DyVO4 (I41/amd): calculated and measured properties

### Bulk modulus
| source | value | notes |
|---|---|---|
| LDA | 157 GPa | calculated |
| r²SCAN | 145 GPa | calculated |
| r2SCAN+rVV10 | 151 GPa | calculated |
| HSE | 140 GPa | calculated |
| GGA-PBEsol | 143 GPa | calculated |
| RPBE | 115 GPa | calculated |
| SCAN | 149 GPa | calculated |
| rev-vdW-DF2 | 138 GPa | calculated |
| r2SCAN, Reuss's bound at 300 K | 139 GPa | calculated |
| r2SCAN+D4 | 148 GPa | calculated |
| GGA-PBE | 129 GPa | calculated |
| PBE0 | 141 GPa | calculated |
| vdW-DF2 | 126 GPa | calculated |
| HSE06+D3 | 152 GPa | calculated |
| experiment | 118 GPa | powder, high-pressure X-ray diffraction in boron nitride |

### C66
| source | value | notes |
|---|---|---|
| r2SCAN0 | 18.8 GPa | calculated |
| PBE+D3 | 16.8 GPa | calculated |
| GGA-PBEsol | 17.3 GPa | calculated |
| PBE0 | 19.1 GPa | calculated |
| MS2 | 18.5 GPa | calculated |
| r2SCAN+D3 | 17.5 GPa | calculated |
| r2SCAN+D4 | 17.8 GPa | calculated |
| LDA | 16.9 GPa | calculated |
| PBE+U | 18.6 GPa | calculated |
| revPBE+D3 | 15.9 GPa | calculated |
| HSE | 19.2 GPa | calculated |
| GGA-PBE | 18.4 GPa | calculated |
| rev-vdW-DF2 | 17.2 GPa | calculated |
| optB86b-vdW | 16.8 GPa | calculated |
| experiment | 15 GPa | - |

### Band gap
| source | value | notes |
|---|---|---|
| r2SCAN+SOC | 0.28 eV | calculated |
| v2-sregTM | 0.37 eV | calculated |
| TASK | 0.00 eV | calculated |
| PBEsol+SOC | 0.00 eV | calculated |
| HISS | 4.83 eV | calculated |
| HSE | 3.90 eV | calculated |
| GGA-PBEsol | 0.00 eV | calculated |
| LDA (VWN) | 0.00 eV | calculated |
| HSEsol | 3.70 eV | calculated |
| HSE03 | 3.69 eV | calculated |
| r2SCAN+U, with Dy³⁺ and U = 5 eV, on the r2SCAN structure | 3.32 eV | calculated |
| SOGGA | 0.00 eV | calculated |
| PBEsol+U | 3.11 eV | calculated |
| r²SCAN | 0.69 eV | calculated |
| experiment | 3.72 eV | optical gap, roughly, at an unstated temperature, by diffuse reflectance, on a polycrystal |
| experiment | 3.65 eV | powder, diffuse reflectance |